Ca4PdAg (space group P4/mcc), (110)-oriented surface, thickness t = 10.4 Å by HSE06 → calculated energy gap 0.00 eV
RuCo2NiPtAl5 (space group Amm2) by HSE06 → calculated energy gap 0.00 eV
Cu2TiF6 (space group P-31m) by HSE06 → calculated energy gap 2.43 eV
Au2AgCuIn (space group R3m), (11-20) surface, 8.9 Å film by r2SCAN+SOC → calculated energy gap 0.00 eV
Ca6SiGeO2 (space group Fm-3m) by BEEF-vdW (remark: doubtful: the gap is so narrow that the bands may be crossed or inverted) → calculated energy gap 0.06 eV [experiment: Ca6SiGeO2 (alloy, Pnma): band gap 0.84 eV (diffuse reflectance)]
CdClI (space group P21/m), two-dimensional structure, 3-layer-thick film by MVS → calculated energy gap 3.88 eV
FeCo7 (space group P-6m2), (11-20)-oriented surface, thickness t = 4.9 Å by HSE06 → calculated energy gap 0.00 eV
Cs2FeF6 (space group P-3m1), (11-20) surface, 12.2 Å film by r²SCAN → calculated energy gap 0.32 eV
InAlPAs (space group Pmn21), (100)-oriented surface, thickness t = 4.1 Å by WC → calculated energy gap 1.84 eV
TiTe (space group Pnma) by HSE06 → calculated energy gap 0.00 eV
HfMnAu4 (space group P4/mmm), (110)-oriented surface, thickness t = 9.8 Å by HSE06 → calculated energy gap 0.00 eV
Fe3Al2B2 (space group Cmmm), (100)-oriented surface, thickness t = 4.3 Å by HSE12 → calculated energy gap 0.00 eV
Ca4H6BrCl (space group C2/m) by sX-LDA → calculated energy gap 2.13 eV
CsBr2 (space group I4/mmm) by HSE06 → calculated energy gap 3.23 eV
Nb3WCN3 (space group P3m1) by HSE06 → calculated energy gap 0.00 eV
BaAuGe, (11-20) slab, about 9 Å thick, orientation given in the ordered crystal's axes, with calcium in place of the outermost barium by HSE06 → calculated energy gap 0.00 eV
Ti6Al2C (space group Fm-3m), (111)-oriented surface, thickness t = 18.9 Å by HSE06 → calculated energy gap 0.00 eV
CaAu2GaAl, (100) slab, approx. thickness 8 Å, Mg instead of the outermost Al by HSE06 → calculated energy gap 0.00 eV
orthorhombic RuB2, (100)-oriented surface, thickness t = 4.3 Å by GGA-PBEsol → calculated energy gap 0.00 eV [experiment: bulk RuB2 (Pmmn): band gap 0 eV (a metal, no gap)]
CaAuMgZnGa (space group C2) by r2SCAN+SOC → calculated energy gap 0.00 eV
Ta3WRu2 (space group Imma), (001)-oriented surface, thickness t = 13.4 Å by HSE06 → calculated energy gap 0.00 eV
Pb4SnSSe4 (space group R3m), (11-20) surface, 6.4 Å film by rev-vdW-DF2 → calculated energy gap 0.62 eV
Rh3Ga (space group Pm-3m) by LDA → calculated energy gap 0.00 eV
TaIrCo (space group P63/mmc), (10-10)-oriented surface, thickness t = 7.3 Å by HISS+SOC → calculated energy gap 0.00 eV
BaCoTaO5 (space group C2/c) by HSE03 → calculated energy gap 2.12 eV
Li2BrI (space group Cm), (010)-oriented surface, thickness t = 10.8 Å by HLE16 → calculated energy gap 6.15 eV
PtPdNi2 (space group R-3m), (11-20) surface, 6.7 Å film by HSE06 → calculated energy gap 0.00 eV
ScHfN2 (space group P4/mmm) by OFR2 → calculated energy gap 0.00 eV
Zn3Cd3Sn5GeAs12 (space group P1) by HSE06 → calculated energy gap 0.49 eV
tetragonal SrSnO3 (space group I4/mcm) by WC → calculated energy gap 1.78 eV [experiment: SrSnO3 (perovskite, Pnma): optical gap 4.06 eV]
CdHg2Zn2Se5 (space group I-4m2), (100)-oriented surface, thickness t = 6.3 Å by r²SCAN → calculated energy gap 1.36 eV
Al3Ga3P5As (space group P1) by GW (G0W0 from r2SCAN) → calculated energy gap 2.37 eV